Simulation summary

Q: What does DFT-r2SCAN give for the (101) surface plane of ZnGa2S4 [I-42m] (18.6 Å thin film)?
A: The electron affinity χ is 4.18 eV.

Q: What does PBE+U give for the (001) surface plane of TiO2-II (7.3 Å thin film)?
A: The electron affinity χ is 4.15 eV.
In experiments on TiO2 (phase not stated), the electron affinity is 4.1 eV.

Q: What does DFT-PBEsol give for the (010) surface plane of ZrGeO4 [Cmmm] (6.7 Å thin film)?
A: The electron affinity χ is 5.65 eV.

Task: estimate the PBE0@PBE result for a 2D sheet of GaSe [P-6m2] (number of layers: 1).
Answer: electron affinity χ 3.12 eV
When GaSe (phase not stated) is measured, the electron affinity is 3.35 eV.

Task: estimate the DFT (LDA) result for the (110) surface plane of chalcopyrite CuInSe2 [I-42d] (4.1 Å thin film).
Answer: electron affinity χ 4.21 eV
As measured, CuInSe2 (chalcopyrite, I-42d) has an electron affinity of 4.58 eV (300 K).

Q: What does rev-vdW-DF2 give for a 2D sheet of tungstenite (WS2) [P63/mmc] (number of layers: 3)?
A: The electron affinity χ is 4.22 eV.
As measured, WS2 (R3m) has an electron affinity of 3.62 eV (film, 1 layer, inverse photoemission with UPS).

Task: estimate the HSE06@PBE result for the (11-20) surface plane of InAlN2 [P3m1] (5.0 Å thin film).
Answer: electron affinity χ 4.17 eV

Task: estimate the DFT-HSE06 result for the (11-20) surface plane of MgZnO2 [P3m1] (8.2 Å thin film).
Answer: electron affinity χ 3.09 eV